Simulation summary

* NaAgAl2S4 (space group I-4), +2% biaxial strain in the (001) plane: CHGNet 0.3.0 (machine-learned potential) volume per atom 22.3 Å³/atom
* AuAg4Sn (space group Pm): DFT-r2SCAN volume per atom 18.5 Å³/atom
* NaGaGeSe4 (space group I-4): PET-OMAD-S (machine-learned potential) volume per atom 27.5 Å³/atom
* thallium bismuth sulfide (space group R3m): BEEF-vdW volume per atom 29.0 Å³/atom [measured: TlBiS2 (R-3m): volume = 26.59 Å³/atom (295 K, diffraction)]
* NiAs-type BaO (space group P63/mmc): SCAN volume per atom 20.4 Å³/atom
* ScRuGa (space group P-62m): MS0 volume per atom 16.2 Å³/atom
* Be2CdZn2S5 (space group R3m): DFT-r2SCAN volume per atom 18.5 Å³/atom
* ZrVRu2 (space group Fm-3m): DFT-HSE06 volume per atom 15.1 Å³/atom
* SrGe2Br3Cl3 (space group Cm): r2SCAN+rVV10 volume per atom 29.0 Å³/atom
* PbNbO3 (space group Pm-3m): MACE-MPA-0 (machine-learned potential) volume per atom 14.0 Å³/atom
* GdLaON (space group P2/m): DFT-r2SCAN volume per atom 16.3 Å³/atom
* SnGe3O8 (space group Cmmm): PET-OMAD-S (machine-learned potential) volume per atom 10.1 Å³/atom
* Al5N2P2As (space group R3m): DFT-r2SCAN volume per atom 16.6 Å³/atom
* Sc2GaAlN4 (space group P2/m), +1% uniaxial strain along [100]: DFT-r2SCAN volume per atom 10.2 Å³/atom
* Cd2SeTe (space group I-42d), at p = 1.5 GPa: DFT-PBEsol volume per atom 30.1 Å³/atom
* Zr4TiZn (space group P4/mmm): PET-OMat-S (machine-learned potential) volume per atom 20.8 Å³/atom
* CdB2PbO6 (space group R-3), (10-10) biaxial strain, ε = -1.2%: DFT-r2SCAN volume per atom 11.2 Å³/atom
* Nb2AuC (space group P6_3/mmc): DFT-HSE06 volume per atom 14.8 Å³/atom
* SrPb4Se4S (space group Immm): MACE-MPA-0 (machine-learned potential) volume per atom 29.9 Å³/atom
* MoSi2-type Zr2Pd (space group I4/mmm): DFT (LDA) (remark: doubtful: the cell isn't fully relaxed) volume per atom 18.8 Å³/atom [measured: volume = 19.87 Å³/atom (diffraction)]
* ZnBiBr (space group Cmcm): r2SCAN+D3(BJ) volume per atom 31.1 Å³/atom
* rock-salt InAs (space group Fm-3m): HISS volume per atom 22.5 Å³/atom [measured: InAs (F-43m): volume = 27.79 Å³/atom (diffraction)]
* AgZn2AlSO3 (space group Cm): DFT-r2SCAN volume per atom 13.8 Å³/atom
* Mg3Sb2O8 (space group R-3m): DFT-HSE06 volume per atom 12.0 Å³/atom